First-principles data

Task: estimate the PBEsol result for Sn at the Ge position in hexagonal Zr5Ge3 (P63/mcm) (8.33% Sn).
Answer: near-Fermi-level density of states (DOS, window half-width ≈ 0.4 eV) 0.541 states/eV per atom

Task: estimate the LDA result for the monoclinic Sn2MgO3(010) surface (P21/m) (6.0 Å film).
Answer: ionization energy 4.86 eV

Task: estimate the PET-OMat-S (machine-learned potential) result for Al substituting for Cu in Cu (Fm-3m) (1 in 27).
Answer: substitution energy -0.75 eV

Q: What does PET-OMat-S+D3(BJ) (machine-learned potential) give for tetragonal InAlCdTe4 (I-4)?
A: The C44 is 23.15 GPa, the highest Γ-point phonon frequency of the simulation cell is 324.0 1/cm, the enthalpy of mixing ΔH_mix from the I-4 end members CdIn2Te4 and CdAl2Te4 is -4.825 meV per atom, the polycrystalline Poisson's ratio ν (Hill average) is 0.272, the polycrystalline longitudinal sound velocity is 3.128 km s⁻¹ and the polycrystalline shear wave velocity is 1.752 km s⁻¹.

Q: What does PBEsol give for OsCoSb4 (P2/m) (remark: doubtful: it includes the strain energy of another functional's geometry)?
A: The ΔHf is 0.01 eV atom⁻¹.

Task: estimate the PET-MAD-S 1.6 (machine-learned potential) result for Si6Sn3Ge2C (P3).
Answer: polycrystalline shear wave velocity 3.352 km s⁻¹ and θD from elastic constants 397.6 K

Task: estimate the rev-vdW-DF2 result for Cr at the Mo position in hexagonal ordered W0.5Mo0.5S2 (P-6m2) (1 in 4) (remark: doubtful).
Answer: cell length a 3.155 Å, unit cell dimension c 12.34 Å, average bond length at the dopant site (6 nearest neighbors) 2.329 Å and ΔV/V (per-atom volumes) -1.129 %

In experiments on AlN (F-43m), the smallest direct gap is 5.93 eV (film, spectroscopic ellipsometry).
Task: estimate the PBE0@PBE result for the layered hexagonal aluminium nitride(10-10) surface (17.2 Å film).
Answer: theoretical min. direct gap 3.742 eV

Q: What does HSE06@PBE give for the trigonal YAlO3(11-20) surface (P3m1) (9.9 Å film)?
A: The ionization energy is 7.18 eV.

Q: What does r2SCAN give for Li at the Ni position in L11 CuNi (25% Li) (remark: doubtful)?
A: The near-Fermi-level density of states (DOS, window half-width ≈ 0.4 eV) is 0.676 states/eV per atom.

Task: estimate the PBEsol result for InGaAl4N6 (Cm).
Answer: volume per atom 11.4 Å^3/atom

Task: estimate the PBEsol result for rhombohedral GaInSc2O6 (R3) (remark: doubtful).
Answer: reciprocal of the direction-averaged inverse hole effective mass 1.767 mₑ